Crystal, Space group, Case, Theory, Remark, Result, experimental value
Zr5Te4(001), "I4/m, #87", 5.7 Å thin film, hybrid DFT (HSE06), doubtful: it includes the strain energy of another functional's geometry, E_surf 1.1 J m⁻², -
InGaAlAs3, "P3m1, #156", -, GW (G0W0 from r2SCAN), -, theoretical minimum direct band gap 1.078 eV, -
Pt2Ag3, R-3m, "(10-11) surface, 7.2 Å film", optB88-vdW, -, WF 5.0 eV, -
Y5HfN6(010), "C2/m, #12", 15.2 Å thin film, r2SCAN+D3(BJ)-ATM, -, theoretical energy band gap 0.0 eV, -
CdIn2S2Se2, "C2, #5", "chlorine-for-sulfur substitution (ClS), 1 out of 10", r2SCAN+D3(BJ), -, substitutional energy 0.7 eV, -
Ta6PdPt, "Pm-3, #200", -, EAM (force field), -, volume 18 Å^3/atom, -
cuprite Cu2O(311), -, 6.4 Å thin film, HISS, -, CBM depth below vacuum 3.5 eV, "Cu2O (cuprite, Pn-3m): electron affinity = 3.3 eV (approximate)"
VMo3, "Immm, #71", -, N12, doubtful: it includes the strain energy of another functional's geometry, formation energy -0.1 eV/atom, -
YCo2Si2, I4/mmm, "(100) surface, 7.7 Å film", HISS, -, average DOS within approximately ±0.2 eV of the Fermi level 0.412 states/eV per atom, -
YHfNi2Al4, "Amm2, #38", -, DFT (r2SCAN), -, unit cell dimension a 6.635 Å; b lattice parameter 4.060 Å; lattice parameter c 9.708 Å, -
MgScZnIn(110), "F-43m, #216", 7.2 Å thin film, DFT-PBEsol, -, theoretical energy band gap 0.0 eV, -
MgHfO3, R-3, -, DFT-PBEsol, -, formation energy -3.2 eV/atom, -
RbCr5S8, "C2/m, #12", -, DFT-PBEsol, -, net magnetization 1.1 μB per atom, -
Pt5InBi, P4/mmm, "Sn substituting for Bi, 1 in 4", optB88-vdW, -, average DOS within approximately ±0.4 eV of the Fermi level 0.403 states/eV per atom, -
fergusonite LuTaO4, "C2/c, #15", "platinum-for-tantalum substitution (PtTa), 1 out of 4", DFT (r2SCAN), -, total magnetic moment per cell 1 μB; maximum local spin moment 0.397 μB, -
Ti6N2O(10-10), "P-31m, #162", 17.8 Å thin film, vdW-DF3-opt2, doubtful: it includes the strain energy of another functional's geometry, E_surf 2.9 J m⁻², -
In5Al2As7, "I-4m2, #119", "titanium-for-indium substitution (TiIn) (site 3 of 3), 1 out of 10", DFT-PBEsol, "doubtful: the moment doesn't fit the electron count, so bands are partly filled on this k-mesh", total magnetic moment per cell 0.560 μB; maximum local spin moment 0.472 μB, -
CaMoO4, "C2/c, #15", "scandium-for-molybdenum substitution (ScMo), 1 out of 4", HISS, doubtful, theoretical widest DOS gap near the Fermi level EF 1.677 eV, "undoped CaMoO4 (I41/a): band gap = 4.76 eV (single crystal, optical absorption edge)"
V5Se2S2, C2/m, -, MACE-MPA-0 (machine-learned potential), -, highest zone-center phonon frequency of the computed cell 288.4 cm^-1; ΔE_mix vs. I4/m V5Se4 and I4/m V5S4 4.506 meV atom⁻¹, -
Mg2MnSe3, "Cm, #8", "neutral selenium monovacancy (VSe) (next to 2 Mg and 2 Mn), 30-atom cell, chemical potentials of the pure elements", PET-OMat-S (machine-learned potential), not the ground state, formation energy 3.9 eV, -
TaPtSSe3, "P3m1, #156", "neutral hydrogen in an interstitial position (H_{i}), simulation box of 24 atoms", OFR2, -, average DOS within approximately ±0.4 eV of the Fermi level 0.335 states/eV per atom, -
Zr3CN2, "P-6m2, #187", -, DFT (r2SCAN), -, unit cell dimension a 3.220 Å; lattice parameter c 16.59 Å, -
In4GaAl2As7, "R3m, #160", "neutral arsenic-on-indium antisite defect (AsIn) (site 2 of 4), simulation box of 42 atoms", r2SCAN+D4, -, total magnetic moment per cell 0.000 μB; maximum local spin moment 0.000 μB, -
AlGaSe3, "Cc, #9", -, DSH, -, theoretical energy band gap 3.6 eV, -